{"compound": "BaCdAsH", "space_group": "P4/nmm", "method": "PET-MAD-S 1.6 (machine-learned potential)", "bulk modulus [GPa]": 37}
{"compound": "HfMnAu4", "space_group": "P4/mmm", "system": "at 4 GPa", "method": "MACE-MPA-0 (machine-learned potential)", "V/N [Å^3/atom]": 17.5}
{"compound": "BaTiP2S8", "space_group": "P-3", "system": "+3% biaxial strain in the (0001) plane", "method": "PET-OMat-S+D3(BJ) (machine-learned potential)", "strain energy per atom [meV/atom]": 10.12, "mean in-plane stress (negative in compression) [GPa]": 2.425}
{"compound": "ZrMoSe3Te", "space_group": "P3m1", "system": "+1% biaxial strain in the (0001) plane", "method": "r2SCAN+rVV10", "frequency of the lowest Γ-point optical mode (negative values denote imaginary frequencies) [cm-1]": 19.38}
{"compound": "RhCu2", "space_group": "Immm", "method": "r2SCAN meta-GGA", "bulk resistivity at room temperature [uOhm cm]": 9.7}
{"compound": "Cu3AsSe4", "space_group": "I-42m", "method": "MACE-MPA-0 (machine-learned potential)", "V/N [Å^3/atom]": 22.2}
{"compound": "Nb6WZn", "space_group": "I4/mmm", "method": "PET-OMat-S (machine-learned potential)", "formation energy per atom [eV per atom]": 0.05}
{"compound": "Ti2W", "space_group": "I4/mmm", "method": "MACE-MPA-0 (machine-learned potential)", "formation energy per atom [eV per atom]": 0.05}
{"compound": "Sn3PtS3Se5", "space_group": "P3m1", "method": "HSE06 hybrid DFT", "computed minimum direct energy gap [eV]": 1.557, "hole conductivity effective mass (directional harmonic mean) [m₀]": 1.084}
{"compound": "NbAsS", "space_group": "Immm", "system": "-3% uniaxial strain along [001]", "method": "SevenNet-0 (machine-learned potential)", "remark": "without LO-TO splitting", "top zone-centre optical mode [cm-1]": 301}
{"compound": "Sr3GaO", "space_group": "Pm-3m", "method": "MACE-MPA-0 (machine-learned potential)", "bulk modulus [GPa]": 37}
{"compound": "AgAuIn2Bi2", "space_group": "F222", "method": "r2SCAN meta-GGA", "DOS within ~0.2 eV of E_F [states/eV per atom]": 0.378}
{"compound": "MgTiO3", "space_group": "C2/m", "experiment": "MgTiO3 (R-3): highest zone-centre phonon 714 cm⁻¹ (powder, 293 K, Raman spectroscopy)", "method": "r2SCAN meta-GGA", "remark": "without LO-TO splitting", "top zone-centre optical mode [cm-1]": 852}
{"compound": "ZnB2GeO6", "space_group": "R-3", "method": "B3LYP", "computed minimum direct energy gap [eV]": 6.115, "G_H [GPa]": 80.81, "Hill-averaged Young's modulus [GPa]": 209.1, "elastic stiffness c11 [GPa]": 388.3, "elastic stiffness c12 [GPa]": 134.2, "elastic stiffness c13 [GPa]": 79.55}
{"compound": "GaAl2P2As", "space_group": "P3m1", "method": "DFT (PBEsol)", "computed E_gap [eV]": 1.26}
{"compound": "Cu3PS4", "space_group": "P-43m", "method": "DFT (PBEsol)", "DOS within ~0.2 eV of E_F [states/eV per atom]": 0.166, "G_H [GPa]": 33.91, "Hill-averaged Young's modulus [GPa]": 90.81, "elastic stiffness c11 [GPa]": 121.2, "elastic stiffness c12 [GPa]": 80.47, "elastic stiffness c44 [GPa]": 47.72}
{"compound": "MgCd3HgSe5", "space_group": "R3m", "method": "DFT (PBEsol)", "formation energy per atom [eV per atom]": -0.62}
{"compound": "Ni8N", "space_group": "Fm-3m", "method": "r2SCAN+SOC", "net magnetization [μB/atom]": 0.39}
{"compound": "Sc2InAl3N6", "space_group": "P-3m1", "system": "-0.8% biaxial strain in the (0001) plane", "method": "SCAN", "computed E_gap [eV]": 1.64}
{"compound": "Mn2B", "space_group": "I4/mcm", "experiment": "Mn2B (phase not stated): band gap 0 eV (a metal, no gap)", "method": "MS0", "computed E_gap [eV]": 0.00}
{"compound": "Cd2HgSeTe2", "space_group": "Cm", "method": "DFT (PBEsol)", "remark": "without LO-TO splitting", "top zone-centre optical mode [cm-1]": 176}
{"compound": "Zr3Pt2NiGa3", "space_group": "P-62m", "method": "PET-OMat-S (machine-learned potential)", "G_H [GPa]": 67.10, "Hill-averaged Young's modulus [GPa]": 174.5, "elastic stiffness c11 [GPa]": 233.7, "elastic stiffness c12 [GPa]": 91.28, "elastic stiffness c13 [GPa]": 120.3, "elastic stiffness c33 [GPa]": 181.5}
{"compound": "rhombohedral silver fulminate (AgNCO)", "system": "at 12 GPa", "method": "DFT (PBEsol)", "frequency of the lowest Γ-point optical mode (negative values denote imaginary frequencies) [cm-1]": -41.00, "direction-averaged optical dielectric constant": 5.065, "directionally averaged long-wavelength refractive index": 2.251, "birefringence Δn (n_e − n_o)": 0.627}
{"compound": "Pb3Sn2S5", "space_group": "Immm", "method": "MVS", "computed E_gap [eV]": 0.00}